DFT results

formula  symmetry  case  theory  remark  volume [Å³ per atom]  measured
InVO4  Cmcm  -  GGA-PBEsol  -  13.6  volume 13.53 Å³/atom (diffraction)
Tl2GeClBr3  Immm, orthorhombic  -  PET-OMAD-S (machine-learned potential)  -  31.7  -
Al2Hf2O7 (aluminum hafnium oxide)  C2/m, monoclinic  -  r²SCAN  -  12.3  -
AuSbS2  Pnma, orthorhombic  external pressure of 3 GPa  r²SCAN  -  22.3  -
LiAlTiSe4  I-4  -  SCAN  -  25.9  -
In2Ga3P3Sb2  R3m, rhombohedral  -  GGA-PBEsol  -  25.5  -
Rb2LiAlH6  Fm-3m  -  LAK  -  13.3  -
Fe-Pd-Ni compound FePdNi  P-6m2, hexagonal  -  HISS  -  13.4  -
Ru-Au compound RuAu7  Fm-3m, cubic  -  vdW-DF3-opt1  -  16.8  -
Ag-Au-Al compound AgAuAl  Amm2, orthorhombic  -  GGA-PBEsol  -  16.0  -
Ba2LaTaO6 (barium lanthanum tantalum oxide)  R-3, rhombohedral  -  GGA-PBEsol  -  15.9  -
Zr-W compound Zr3W2  I4/mmm, tetragonal  -  rMS-RPBEl  -  19.7  -
C2N2Te4  P21/c, monoclinic  -  rVV10  -  29.0  -
La2YMn4Sn4  Immm  -  GGA-PBEsol  not the ground state  22.1  -
C8H7BrO2  P-1  at 2 GPa  r2SCAN+D4  -  9.3  C8H7BrO2 (P-1) at ambient pressure: volume 10.70 Å³/atom (173 K, diffraction)
Cs2CaZn2S4 (cesium calcium zinc sulfide)  C2/m, monoclinic  -  Hartree-Fock+SOC  -  30.4  -
Pt-Pd-Cu compound Pt2Pd3Cu  P4/mmm, tetragonal  ε_[100] = -0.8%, uniaxial  GGA-PBEsol  -  14.1  -
InAl5P2As4  P3m1, trigonal  external pressure of 1 GPa  HSE  -  22.6  -
BaY2Se3 (barium yttrium selenide)  P-3m1, trigonal  P-3m1-type ordering  GGA-PBEsol  -  26.3  -
Nb-Mo compound Nb2Mo5  I4/mmm, tetragonal  ε_[110] = -0.8%, uniaxial  GGA-PBEsol  -  15.8  -
MoRh6Sn  P4/mmm  +1% biaxial strain in the (001) plane  r²SCAN  -  14.8  -
Nb-W-Mo-Co compound NbW2Mo3Co7  R3m, rhombohedral  -3.6% equibiaxial strain in (0001)  GGA-PBEsol  -  11.9  -
Y2CoNi4Si3  P-4m2  -1% uniaxial strain along [100]  GGA-PBEsol  -  14.3  -
Sc4CAs2  I4/mmm, tetragonal  -  r2SCAN+SOC  -  18.7  -